formula  space group  system  experimental value  functional  result
rhombohedral Zn2YSbO6  R3, No. 146  -  -  HSE06  volume 12 Å³ per atom
cubic InCu4Ca  F-43m, No. 216  -  -  r²SCAN  room-temperature resistivity 15 uOhm cm
cubic ordered Ba0.5Sr0.5  Pm-3m, No. 221  -  -  r²SCAN, quasi-harmonic to first order  average linear CTE at 300 K (r2SCAN) 23.9 ppm/K; average Grüneisen parameter at 300 K (r2SCAN) 0.97; isochoric temperature derivative of pressure at 300 K from r2SCAN 0.68 MPa/K
rhombohedral Cu2ScLi2As2  R-3m, No. 166  -  -  PBEsol  volumetric mass density 5.55 g cm⁻³; N(EF) 0.20 per eV per atom
1:2 ordered perovskite barium magnesium tantalate  -  gap: G0W0  -  the Bethe-Salpeter equation (on r²SCAN's bands, from G0W0's gap)  calculated energy of the lowest optically active exciton (with Eg from G0W0) 5.16 eV
orthorhombic ZrBa2Si2O8  Immm, No. 71  -  -  r²SCAN  E_f -3.3 eV/atom
rhombohedral GaScBi2O6  R3, No. 146  -  -  r²SCAN  E_f -2.1 eV/atom
rhombohedral NaOCN (sodium cyanate)  R3m, No. 160  -  -  HSE06  net magnetic moment μ 0.0 μB/atom
Rh2B3  P63/mmc  -  -  r²SCAN  calculated VBM–CBM gap 0.0 eV
triclinic MoLiS2  P-1, No. 2  -  -  r²SCAN+rVV10  net magnetic moment μ 0.0 μB/atom
trigonal V2LuK2RbO8  P-3m1, No. 164  -  -  r²SCAN  volumetric mass density 4.15 g cm⁻³; formation energy ΔEcp relative to the most competing phases -11 meV/atom; cohesive energy Ec 5.58 eV/atom
tetragonal Pd2NiZr  P4/mmm, No. 123  -  -  PBEsol  net magnetic moment μ 0.0 μB/atom
rhombohedral SrLiBr3  R3c, No. 161  -  -  r²SCAN  max. k_t² 18.6 %; maximum longitudinal piezoelectric strain coefficient 29.5 pC/N; e33,max 0.68 C/m2; maximum effective transverse piezoelectric coefficient e31,f 0.12 C/m2; highest longitudinal piezoelectric g constant 265.7 mV m/N; maximum energy harvesting figure of merit e31,f²/ε 0.2 GPa
orthorhombic LuTeI  Cmcm, No. 63  -  -  r²SCAN+rVV10  volume 39 Å³ per atom
monoclinic NbICl4  C2/c, No. 15  -  -  r²SCAN+rVV10  net magnetic moment μ 0.0 μB/atom
rhombohedral AlGaO3  R32, No. 155  -  AlGaO3 (alloy, R-3c): band gap 6.45 eV (film, XPS energy-loss onset)  HSE06  calculated minimum direct band gap 6.21 eV; volumetric mass density 5.31 g cm⁻³; formation energy ΔEcp relative to the most competing phases 26 meV/atom